According to PBE+D3(BJ), V3S4Se2 (P-3m1) has a density of states N(E) averaged over approximately EF ± 0.2 eV of 0.633 states/eV per atom, a spin polarization around the Fermi energy of -0.45 % and a max. atomic spin moment ms of 0.524 μB.
According to optB88-vdW, delafossite copper scandium oxide (R3̄m) has an average volume per atom of 13.0 Å^3/atom. As measured, it has a volume of 12.75 Å³/atom (diffraction).
At the DFT (LDA) level, alpha-tungsten monoboride (under biaxial strain of -3% in the (001) plane, other dimensions fixed) (remark: doubtful) shows an energy difference ΔE with respect to the unstrained lattice of 53.06 meV per atom.
At the PET-OMAD-S (machine-learned potential) level, Al₂Ga₃InN₆ (R3) (+1.5% (0001) biaxial strain) shows an average volume per atom of 11.9 Å^3/atom.
At the PBE+D2 level, Ge4N4OS (Cm) shows a me* of 0.30 m_0.
According to GW (G0W0 from PBE), NaLaZr2O6 (Amm2) has a calculated smallest valence-to-conduction band gap at the same k-point of 5.464 eV.
According to DFT-PBE, zircon-type LuPO4 (I41/amd) has an average volume per atom of 11.9 Å^3/atom. In the lab, it shows a volume of 11.45 Å³/atom (diffraction).
At the BLYP level, NiBi2SnO6 (Cm) (remark: not the ground state; doubtful: it includes the strain energy of another functional's geometry) shows a formation energy of -1.18 eV per atom.